Formula; Symmetry; Case; Method; Remark; Result; experiment
Be2SiO4; R-3; temperature: 300; Boltzmann equation in PET-MAD, on a structure that the potential relaxed and DFT didn't; -; "mean lattice thermal conductivity at 300 K by the Boltzmann equation in a learned potential 59.67 W/(m K); lattice thermal conductivity in its best direction at 300 K by the Boltzmann equation in a learned potential 79.62 W/(m K); lattice thermal conductivity in its worst direction at 300 K by the Boltzmann equation in a learned potential 49.70 W/(m K); ratio of the best direction's lattice thermal conductivity to the worst's at 300 K by the Boltzmann equation in a learned potential 1.60; mean lattice thermal conductivity with one isotope of each element at 300 K by the Boltzmann equation in a learned potential 60.18 W/(m K); mean width of the phonons, as a share of their frequency, at 300 K by the Boltzmann equation in a learned potential 0.30 %"; -
Pt2Y2O7; Fd-3m; temperature: 300, grain: 50; Boltzmann equation in PET-MAD, on a structure that the potential relaxed and DFT didn't; -; "mean lattice thermal conductivity at 300 K by the Boltzmann equation in a learned potential 21.58 W/(m K); lattice thermal conductivity in its best direction at 300 K by the Boltzmann equation in a learned potential 21.58 W/(m K); lattice thermal conductivity in its worst direction at 300 K by the Boltzmann equation in a learned potential 21.58 W/(m K); ratio of the best direction's lattice thermal conductivity to the worst's at 300 K by the Boltzmann equation in a learned potential 1.00; mean lattice thermal conductivity with one isotope of each element at 300 K by the Boltzmann equation in a learned potential 21.62 W/(m K); mean width of the phonons, as a share of their frequency, at 300 K by the Boltzmann equation in a learned potential 1.14 %"; -
InNbMoTe4; Pbcm; temperature: 300; Boltzmann equation in PET-MAD, on a structure that the potential relaxed and DFT didn't; -; "mean lattice thermal conductivity at 300 K by the Boltzmann equation in a learned potential 1.64 W/(m K); lattice thermal conductivity in its best direction at 300 K by the Boltzmann equation in a learned potential 2.47 W/(m K); lattice thermal conductivity in its worst direction at 300 K by the Boltzmann equation in a learned potential 0.37 W/(m K); ratio of the best direction's lattice thermal conductivity to the worst's at 300 K by the Boltzmann equation in a learned potential 6.64; mean lattice thermal conductivity with one isotope of each element at 300 K by the Boltzmann equation in a learned potential 1.68 W/(m K); mean width of the phonons, as a share of their frequency, at 300 K by the Boltzmann equation in a learned potential 1.53 %"; -
PdCuO2; I4122; temperature: 300; Boltzmann equation in PET-MAD, on a structure that the potential relaxed and DFT didn't; -; "mean lattice thermal conductivity at 300 K by the Boltzmann equation in a learned potential 33.48 W/(m K); lattice thermal conductivity in its best direction at 300 K by the Boltzmann equation in a learned potential 33.92 W/(m K); lattice thermal conductivity in its worst direction at 300 K by the Boltzmann equation in a learned potential 33.27 W/(m K); ratio of the best direction's lattice thermal conductivity to the worst's at 300 K by the Boltzmann equation in a learned potential 1.02; mean lattice thermal conductivity with one isotope of each element at 300 K by the Boltzmann equation in a learned potential 34.89 W/(m K); mean width of the phonons, as a share of their frequency, at 300 K by the Boltzmann equation in a learned potential 0.90 %"; -
NiMg3O4; P4/mmm; temperature: 300, grain: 20; Boltzmann equation in PET-OMat, on a structure that the potential relaxed and DFT didn't; -; "mean lattice thermal conductivity at 300 K by the Boltzmann equation in a learned potential 24.54 W/(m K); lattice thermal conductivity in its best direction at 300 K by the Boltzmann equation in a learned potential 26.27 W/(m K); lattice thermal conductivity in its worst direction at 300 K by the Boltzmann equation in a learned potential 21.07 W/(m K); ratio of the best direction's lattice thermal conductivity to the worst's at 300 K by the Boltzmann equation in a learned potential 1.25; mean lattice thermal conductivity with one isotope of each element at 300 K by the Boltzmann equation in a learned potential 25.82 W/(m K); mean width of the phonons, as a share of their frequency, at 300 K by the Boltzmann equation in a learned potential 1.16 %"; -
VCu2LiSe4; P-42m; temperature: 300; Boltzmann equation in PET-MAD, on a structure that the potential relaxed and DFT didn't; -; "mean lattice thermal conductivity at 300 K by the Boltzmann equation in a learned potential 5.61 W/(m K); lattice thermal conductivity in its best direction at 300 K by the Boltzmann equation in a learned potential 7.25 W/(m K); lattice thermal conductivity in its worst direction at 300 K by the Boltzmann equation in a learned potential 2.33 W/(m K); ratio of the best direction's lattice thermal conductivity to the worst's at 300 K by the Boltzmann equation in a learned potential 3.11; mean lattice thermal conductivity with one isotope of each element at 300 K by the Boltzmann equation in a learned potential 5.71 W/(m K); mean width of the phonons, as a share of their frequency, at 300 K by the Boltzmann equation in a learned potential 1.97 %"; -
GaAgTeS; Pna21; temperature: 300; Boltzmann equation in PET-MAD, on a structure that the potential relaxed and DFT didn't; -; "mean lattice thermal conductivity at 300 K by the Boltzmann equation in a learned potential 0.86 W/(m K); lattice thermal conductivity in its best direction at 300 K by the Boltzmann equation in a learned potential 1.02 W/(m K); lattice thermal conductivity in its worst direction at 300 K by the Boltzmann equation in a learned potential 0.72 W/(m K); ratio of the best direction's lattice thermal conductivity to the worst's at 300 K by the Boltzmann equation in a learned potential 1.41; mean lattice thermal conductivity with one isotope of each element at 300 K by the Boltzmann equation in a learned potential 0.87 W/(m K); mean width of the phonons, as a share of their frequency, at 300 K by the Boltzmann equation in a learned potential 4.28 %"; -
Be6SiS8; P-42m; temperature: 300; Boltzmann equation in PET-MAD, on a structure that the potential relaxed and DFT didn't; -; "mean lattice thermal conductivity at 300 K by the Boltzmann equation in a learned potential 54.55 W/(m K); lattice thermal conductivity in its best direction at 300 K by the Boltzmann equation in a learned potential 56.70 W/(m K); lattice thermal conductivity in its worst direction at 300 K by the Boltzmann equation in a learned potential 53.47 W/(m K); ratio of the best direction's lattice thermal conductivity to the worst's at 300 K by the Boltzmann equation in a learned potential 1.06; mean lattice thermal conductivity with one isotope of each element at 300 K by the Boltzmann equation in a learned potential 57.02 W/(m K); mean width of the phonons, as a share of their frequency, at 300 K by the Boltzmann equation in a learned potential 0.36 %"; -
LaOS; Cmce; temperature: 300; Boltzmann equation in PET-MAD, on a structure that the potential relaxed and DFT didn't; -; "mean lattice thermal conductivity at 300 K by the Boltzmann equation in a learned potential 7.32 W/(m K); lattice thermal conductivity in its best direction at 300 K by the Boltzmann equation in a learned potential 8.53 W/(m K); lattice thermal conductivity in its worst direction at 300 K by the Boltzmann equation in a learned potential 5.10 W/(m K); ratio of the best direction's lattice thermal conductivity to the worst's at 300 K by the Boltzmann equation in a learned potential 1.67; mean lattice thermal conductivity with one isotope of each element at 300 K by the Boltzmann equation in a learned potential 7.34 W/(m K); mean width of the phonons, as a share of their frequency, at 300 K by the Boltzmann equation in a learned potential 1.91 %"; -
GaSe; R-3; temperature: 300; Boltzmann equation in PET-MAD, on a structure that the potential relaxed and DFT didn't; -; "mean lattice thermal conductivity at 300 K by the Boltzmann equation in a learned potential 7.80 W/(m K); lattice thermal conductivity in its best direction at 300 K by the Boltzmann equation in a learned potential 12.48 W/(m K); lattice thermal conductivity in its worst direction at 300 K by the Boltzmann equation in a learned potential 5.45 W/(m K); ratio of the best direction's lattice thermal conductivity to the worst's at 300 K by the Boltzmann equation in a learned potential 2.29; mean lattice thermal conductivity with one isotope of each element at 300 K by the Boltzmann equation in a learned potential 7.97 W/(m K); mean width of the phonons, as a share of their frequency, at 300 K by the Boltzmann equation in a learned potential 0.84 %"; GaSe (P-6m2): thermal conductivity 2 W/(m K) (single crystal, along c, 300 K, read from curves of Guseinov & Rasulov 1966)
BaCu6O4; P21/c; temperature: 300; Boltzmann equation in PET-MAD, on a structure that the potential relaxed and DFT didn't; -; "mean lattice thermal conductivity at 300 K by the Boltzmann equation in a learned potential 0.58 W/(m K); lattice thermal conductivity in its best direction at 300 K by the Boltzmann equation in a learned potential 0.61 W/(m K); lattice thermal conductivity in its worst direction at 300 K by the Boltzmann equation in a learned potential 0.54 W/(m K); ratio of the best direction's lattice thermal conductivity to the worst's at 300 K by the Boltzmann equation in a learned potential 1.12; mean lattice thermal conductivity with one isotope of each element at 300 K by the Boltzmann equation in a learned potential 0.58 W/(m K); mean width of the phonons, as a share of their frequency, at 300 K by the Boltzmann equation in a learned potential 6.15 %"; -
Pt3Tl2Sb2O12; C2/m; temperature: 300; Boltzmann equation in PET-MAD, on a structure that the potential relaxed and DFT didn't; -; "mean lattice thermal conductivity at 300 K by the Boltzmann equation in a learned potential 43.42 W/(m K); lattice thermal conductivity in its best direction at 300 K by the Boltzmann equation in a learned potential 70.02 W/(m K); lattice thermal conductivity in its worst direction at 300 K by the Boltzmann equation in a learned potential 0.45 W/(m K); ratio of the best direction's lattice thermal conductivity to the worst's at 300 K by the Boltzmann equation in a learned potential 156.84; mean lattice thermal conductivity with one isotope of each element at 300 K by the Boltzmann equation in a learned potential 45.21 W/(m K); mean width of the phonons, as a share of their frequency, at 300 K by the Boltzmann equation in a learned potential 1.10 %"; -
Al3NaCs2Te6; C2/c; temperature: 300; Boltzmann equation in PET-MAD, on a structure that the potential relaxed and DFT didn't; -; "mean lattice thermal conductivity at 300 K by the Boltzmann equation in a learned potential 0.40 W/(m K); lattice thermal conductivity in its best direction at 300 K by the Boltzmann equation in a learned potential 0.51 W/(m K); lattice thermal conductivity in its worst direction at 300 K by the Boltzmann equation in a learned potential 0.29 W/(m K); ratio of the best direction's lattice thermal conductivity to the worst's at 300 K by the Boltzmann equation in a learned potential 1.79; mean lattice thermal conductivity with one isotope of each element at 300 K by the Boltzmann equation in a learned potential 0.41 W/(m K); mean width of the phonons, as a share of their frequency, at 300 K by the Boltzmann equation in a learned potential 2.70 %"; -
Mg2BeTeSe2; Imm2; temperature: 300; Boltzmann equation in PET-MAD, on a structure that the potential relaxed and DFT didn't; -; "mean lattice thermal conductivity at 300 K by the Boltzmann equation in a learned potential 18.90 W/(m K); lattice thermal conductivity in its best direction at 300 K by the Boltzmann equation in a learned potential 22.24 W/(m K); lattice thermal conductivity in its worst direction at 300 K by the Boltzmann equation in a learned potential 17.18 W/(m K); ratio of the best direction's lattice thermal conductivity to the worst's at 300 K by the Boltzmann equation in a learned potential 1.29; mean lattice thermal conductivity with one isotope of each element at 300 K by the Boltzmann equation in a learned potential 20.80 W/(m K); mean width of the phonons, as a share of their frequency, at 300 K by the Boltzmann equation in a learned potential 0.60 %"; -
ZnTiO3; R-3; temperature: 300; Boltzmann equation in PET-MAD, on a structure that the potential relaxed and DFT didn't; -; "mean lattice thermal conductivity at 300 K by the Boltzmann equation in a learned potential 5.80 W/(m K); lattice thermal conductivity in its best direction at 300 K by the Boltzmann equation in a learned potential 5.99 W/(m K); lattice thermal conductivity in its worst direction at 300 K by the Boltzmann equation in a learned potential 5.42 W/(m K); ratio of the best direction's lattice thermal conductivity to the worst's at 300 K by the Boltzmann equation in a learned potential 1.10; mean lattice thermal conductivity with one isotope of each element at 300 K by the Boltzmann equation in a learned potential 5.86 W/(m K); mean width of the phonons, as a share of their frequency, at 300 K by the Boltzmann equation in a learned potential 3.35 %"; -
Er2VO5; Pnma; temperature: 300; Boltzmann equation in PET-OMat, on a structure that the potential relaxed and DFT didn't; without scattering by spins; "mean lattice thermal conductivity at 300 K by the Boltzmann equation in a learned potential 5.26 W/(m K); lattice thermal conductivity in its best direction at 300 K by the Boltzmann equation in a learned potential 7.34 W/(m K); lattice thermal conductivity in its worst direction at 300 K by the Boltzmann equation in a learned potential 3.39 W/(m K); ratio of the best direction's lattice thermal conductivity to the worst's at 300 K by the Boltzmann equation in a learned potential 2.17; mean lattice thermal conductivity with one isotope of each element at 300 K by the Boltzmann equation in a learned potential 5.27 W/(m K); lattice thermal conductivity along a at 300 K by the Boltzmann equation in a learned potential 3.39 W/(m K)"; -
ZnMg2N2; R-3m; temperature: 300, grain: 20; Boltzmann equation in PET-MAD, on a structure that the potential relaxed and DFT didn't; -; "mean lattice thermal conductivity at 300 K by the Boltzmann equation in a learned potential 33.39 W/(m K); lattice thermal conductivity in its best direction at 300 K by the Boltzmann equation in a learned potential 40.75 W/(m K); lattice thermal conductivity in its worst direction at 300 K by the Boltzmann equation in a learned potential 29.71 W/(m K); ratio of the best direction's lattice thermal conductivity to the worst's at 300 K by the Boltzmann equation in a learned potential 1.37; mean lattice thermal conductivity with one isotope of each element at 300 K by the Boltzmann equation in a learned potential 37.47 W/(m K); mean width of the phonons, as a share of their frequency, at 300 K by the Boltzmann equation in a learned potential 0.67 %"; -
ZnGa2GeN4; I-42m; temperature: 300; Boltzmann equation in PET-MAD, on a structure that the potential relaxed and DFT didn't; -; "mean lattice thermal conductivity at 300 K by the Boltzmann equation in a learned potential 90.80 W/(m K); lattice thermal conductivity in its best direction at 300 K by the Boltzmann equation in a learned potential 92.06 W/(m K); lattice thermal conductivity in its worst direction at 300 K by the Boltzmann equation in a learned potential 90.16 W/(m K); ratio of the best direction's lattice thermal conductivity to the worst's at 300 K by the Boltzmann equation in a learned potential 1.02; mean lattice thermal conductivity with one isotope of each element at 300 K by the Boltzmann equation in a learned potential 101.62 W/(m K); mean width of the phonons, as a share of their frequency, at 300 K by the Boltzmann equation in a learned potential 0.39 %"; -
Mo2WSnO8; Cm; temperature: 300; Boltzmann equation in PET-MAD, on a structure that the potential relaxed and DFT didn't; -; "mean lattice thermal conductivity at 300 K by the Boltzmann equation in a learned potential 16.17 W/(m K); lattice thermal conductivity in its best direction at 300 K by the Boltzmann equation in a learned potential 19.58 W/(m K); lattice thermal conductivity in its worst direction at 300 K by the Boltzmann equation in a learned potential 12.13 W/(m K); ratio of the best direction's lattice thermal conductivity to the worst's at 300 K by the Boltzmann equation in a learned potential 1.61; mean lattice thermal conductivity with one isotope of each element at 300 K by the Boltzmann equation in a learned potential 16.58 W/(m K); mean width of the phonons, as a share of their frequency, at 300 K by the Boltzmann equation in a learned potential 0.70 %"; -
TaKSe2; P63/mmc; temperature: 300; Boltzmann equation in PET-MAD, on a structure that the potential relaxed and DFT didn't; -; "mean lattice thermal conductivity at 300 K by the Boltzmann equation in a learned potential 6.54 W/(m K); lattice thermal conductivity in its best direction at 300 K by the Boltzmann equation in a learned potential 8.45 W/(m K); lattice thermal conductivity in its worst direction at 300 K by the Boltzmann equation in a learned potential 2.72 W/(m K); ratio of the best direction's lattice thermal conductivity to the worst's at 300 K by the Boltzmann equation in a learned potential 3.11; mean lattice thermal conductivity with one isotope of each element at 300 K by the Boltzmann equation in a learned potential 6.66 W/(m K); mean width of the phonons, as a share of their frequency, at 300 K by the Boltzmann equation in a learned potential 0.90 %"; -
In2SrP2; P63/mmc; temperature: 300; Boltzmann equation in PET-MAD, on a structure that the potential relaxed and DFT didn't; -; "mean lattice thermal conductivity at 300 K by the Boltzmann equation in a learned potential 6.61 W/(m K); lattice thermal conductivity in its best direction at 300 K by the Boltzmann equation in a learned potential 7.27 W/(m K); lattice thermal conductivity in its worst direction at 300 K by the Boltzmann equation in a learned potential 5.30 W/(m K); ratio of the best direction's lattice thermal conductivity to the worst's at 300 K by the Boltzmann equation in a learned potential 1.37; mean lattice thermal conductivity with one isotope of each element at 300 K by the Boltzmann equation in a learned potential 6.64 W/(m K); mean width of the phonons, as a share of their frequency, at 300 K by the Boltzmann equation in a learned potential 1.23 %"; -
Ni10Ge3O16; R-3m; temperature: 300; Boltzmann equation in PET-OMat, on a structure that the potential relaxed and DFT didn't; without scattering by spins; "mean lattice thermal conductivity at 300 K by the Boltzmann equation in a learned potential 13.34 W/(m K); lattice thermal conductivity in its best direction at 300 K by the Boltzmann equation in a learned potential 14.47 W/(m K); lattice thermal conductivity in its worst direction at 300 K by the Boltzmann equation in a learned potential 12.77 W/(m K); ratio of the best direction's lattice thermal conductivity to the worst's at 300 K by the Boltzmann equation in a learned potential 1.13; mean lattice thermal conductivity with one isotope of each element at 300 K by the Boltzmann equation in a learned potential 13.57 W/(m K); lattice thermal conductivity along a at 300 K by the Boltzmann equation in a learned potential 12.77 W/(m K)"; -
rock-salt MgO; -; temperature: 300, grain: 20; Boltzmann equation in PET-MAD, on a structure that the potential relaxed and DFT didn't; -; "mean lattice thermal conductivity at 300 K by the Boltzmann equation in a learned potential 53.26 W/(m K); lattice thermal conductivity in its best direction at 300 K by the Boltzmann equation in a learned potential 53.26 W/(m K); lattice thermal conductivity in its worst direction at 300 K by the Boltzmann equation in a learned potential 53.26 W/(m K); ratio of the best direction's lattice thermal conductivity to the worst's at 300 K by the Boltzmann equation in a learned potential 1.00; mean lattice thermal conductivity with one isotope of each element at 300 K by the Boltzmann equation in a learned potential 61.82 W/(m K); mean width of the phonons, as a share of their frequency, at 300 K by the Boltzmann equation in a learned potential 0.70 %"; thermal conductivity 36 W/(m K) (approximate value)
SnPt3O8; P21/c; temperature: 300; Boltzmann equation in PET-MAD, on a structure that the potential relaxed and DFT didn't; -; "mean lattice thermal conductivity at 300 K by the Boltzmann equation in a learned potential 24.87 W/(m K); lattice thermal conductivity in its best direction at 300 K by the Boltzmann equation in a learned potential 30.02 W/(m K); lattice thermal conductivity in its worst direction at 300 K by the Boltzmann equation in a learned potential 21.14 W/(m K); ratio of the best direction's lattice thermal conductivity to the worst's at 300 K by the Boltzmann equation in a learned potential 1.42; mean lattice thermal conductivity with one isotope of each element at 300 K by the Boltzmann equation in a learned potential 25.20 W/(m K); mean width of the phonons, as a share of their frequency, at 300 K by the Boltzmann equation in a learned potential 0.63 %"; -
PtPdAg2S4; C2/m; temperature: 300; Boltzmann equation in PET-MAD, on a structure that the potential relaxed and DFT didn't; -; "mean lattice thermal conductivity at 300 K by the Boltzmann equation in a learned potential 6.71 W/(m K); lattice thermal conductivity in its best direction at 300 K by the Boltzmann equation in a learned potential 9.73 W/(m K); lattice thermal conductivity in its worst direction at 300 K by the Boltzmann equation in a learned potential 2.60 W/(m K); ratio of the best direction's lattice thermal conductivity to the worst's at 300 K by the Boltzmann equation in a learned potential 3.74; mean lattice thermal conductivity with one isotope of each element at 300 K by the Boltzmann equation in a learned potential 6.85 W/(m K); mean width of the phonons, as a share of their frequency, at 300 K by the Boltzmann equation in a learned potential 2.18 %"; -
Zn3NF3; P-3m1; temperature: 300; Boltzmann equation in PET-MAD, on a structure that the potential relaxed and DFT didn't; -; "mean lattice thermal conductivity at 300 K by the Boltzmann equation in a learned potential 2.26 W/(m K); lattice thermal conductivity in its best direction at 300 K by the Boltzmann equation in a learned potential 2.63 W/(m K); lattice thermal conductivity in its worst direction at 300 K by the Boltzmann equation in a learned potential 1.52 W/(m K); ratio of the best direction's lattice thermal conductivity to the worst's at 300 K by the Boltzmann equation in a learned potential 1.73; mean lattice thermal conductivity with one isotope of each element at 300 K by the Boltzmann equation in a learned potential 2.28 W/(m K); mean width of the phonons, as a share of their frequency, at 300 K by the Boltzmann equation in a learned potential 4.70 %"; -
Sn2NaK7Ge6; Pa-3; temperature: 300; Boltzmann equation in PET-MAD, on a structure that the potential relaxed and DFT didn't; -; "mean lattice thermal conductivity at 300 K by the Boltzmann equation in a learned potential 0.20 W/(m K); lattice thermal conductivity in its best direction at 300 K by the Boltzmann equation in a learned potential 0.20 W/(m K); lattice thermal conductivity in its worst direction at 300 K by the Boltzmann equation in a learned potential 0.20 W/(m K); ratio of the best direction's lattice thermal conductivity to the worst's at 300 K by the Boltzmann equation in a learned potential 1.00; mean lattice thermal conductivity with one isotope of each element at 300 K by the Boltzmann equation in a learned potential 0.20 W/(m K); mean width of the phonons, as a share of their frequency, at 300 K by the Boltzmann equation in a learned potential 7.49 %"; -
Y3SbO3; C2/c; temperature: 300; Boltzmann equation in PET-MAD, on a structure that the potential relaxed and DFT didn't; -; "mean lattice thermal conductivity at 300 K by the Boltzmann equation in a learned potential 3.09 W/(m K); lattice thermal conductivity in its best direction at 300 K by the Boltzmann equation in a learned potential 4.31 W/(m K); lattice thermal conductivity in its worst direction at 300 K by the Boltzmann equation in a learned potential 1.42 W/(m K); ratio of the best direction's lattice thermal conductivity to the worst's at 300 K by the Boltzmann equation in a learned potential 3.03; mean lattice thermal conductivity with one isotope of each element at 300 K by the Boltzmann equation in a learned potential 3.10 W/(m K); mean width of the phonons, as a share of their frequency, at 300 K by the Boltzmann equation in a learned potential 1.56 %"; -
PtCuO2; Pmmm; temperature: 300; Boltzmann equation in PET-MAD, on a structure that the potential relaxed and DFT didn't; -; "mean lattice thermal conductivity at 300 K by the Boltzmann equation in a learned potential 39.02 W/(m K); lattice thermal conductivity in its best direction at 300 K by the Boltzmann equation in a learned potential 67.68 W/(m K); lattice thermal conductivity in its worst direction at 300 K by the Boltzmann equation in a learned potential 23.09 W/(m K); ratio of the best direction's lattice thermal conductivity to the worst's at 300 K by the Boltzmann equation in a learned potential 2.93; mean lattice thermal conductivity with one isotope of each element at 300 K by the Boltzmann equation in a learned potential 40.45 W/(m K); mean width of the phonons, as a share of their frequency, at 300 K by the Boltzmann equation in a learned potential 0.93 %"; -
LuOAt; P4/nmm; temperature: 300; Boltzmann equation in PET-MAD, on a structure that the potential relaxed and DFT didn't; -; "mean lattice thermal conductivity at 300 K by the Boltzmann equation in a learned potential 4.72 W/(m K); lattice thermal conductivity in its best direction at 300 K by the Boltzmann equation in a learned potential 6.77 W/(m K); lattice thermal conductivity in its worst direction at 300 K by the Boltzmann equation in a learned potential 0.63 W/(m K); ratio of the best direction's lattice thermal conductivity to the worst's at 300 K by the Boltzmann equation in a learned potential 10.66; mean lattice thermal conductivity with one isotope of each element at 300 K by the Boltzmann equation in a learned potential 4.73 W/(m K); mean width of the phonons, as a share of their frequency, at 300 K by the Boltzmann equation in a learned potential 1.80 %"; -
ZnAcAsO; P4/nmm; temperature: 300; Boltzmann equation in PET-MAD, on a structure that the potential relaxed and DFT didn't; -; "mean lattice thermal conductivity at 300 K by the Boltzmann equation in a learned potential 4.66 W/(m K); lattice thermal conductivity in its best direction at 300 K by the Boltzmann equation in a learned potential 6.09 W/(m K); lattice thermal conductivity in its worst direction at 300 K by the Boltzmann equation in a learned potential 1.78 W/(m K); ratio of the best direction's lattice thermal conductivity to the worst's at 300 K by the Boltzmann equation in a learned potential 3.42; mean lattice thermal conductivity with one isotope of each element at 300 K by the Boltzmann equation in a learned potential 4.68 W/(m K); mean width of the phonons, as a share of their frequency, at 300 K by the Boltzmann equation in a learned potential 2.81 %"; -
AuLaO2; R-3m; temperature: 300; Boltzmann equation in PET-MAD, on a structure that the potential relaxed and DFT didn't; -; "mean lattice thermal conductivity at 300 K by the Boltzmann equation in a learned potential 9.51 W/(m K); lattice thermal conductivity in its best direction at 300 K by the Boltzmann equation in a learned potential 10.95 W/(m K); lattice thermal conductivity in its worst direction at 300 K by the Boltzmann equation in a learned potential 8.79 W/(m K); ratio of the best direction's lattice thermal conductivity to the worst's at 300 K by the Boltzmann equation in a learned potential 1.25; mean lattice thermal conductivity with one isotope of each element at 300 K by the Boltzmann equation in a learned potential 9.51 W/(m K); mean width of the phonons, as a share of their frequency, at 300 K by the Boltzmann equation in a learned potential 2.60 %"; -